At the PET-OMat-S (machine-learned potential) level, half-Heusler TiPtGe (space group F-43m) (+1.6% biaxial strain in the (001) plane) shows an average volume per atom of 18.1 Å³ per atom.

At the DFT-PBEsol level, Ti2InGa (space group P4/mmm) shows an average volume per atom of 16.8 Å³ per atom.

At the r²SCAN+SOC level, Y2In (space group No. 194) shows an average volume per atom of 28.4 Å³ per atom. In the lab, it shows a volume of 28.26 Å³/atom (diffraction).

At the DFT-r2SCAN level, InBSb2 (space group No. 115) (+1.6% [001] uniaxial strain) shows an average volume per atom of 26.1 Å³ per atom.

According to DFT-HSE06, MnGaGe (space group No. 129) has an average volume per atom of 17.4 Å³ per atom.

According to MACE-MPA-0 (machine-learned potential), Ca2AgAs (space group No. 225) has an average volume per atom of 24.3 Å³ per atom.

According to DFT-PBEsol, Au2NiGa (space group P4/mmm) has an average volume per atom of 14.7 Å³ per atom.

At the optB88-vdW level, Sr2NiCu (space group No. 160) shows an average volume per atom of 28.7 Å³ per atom.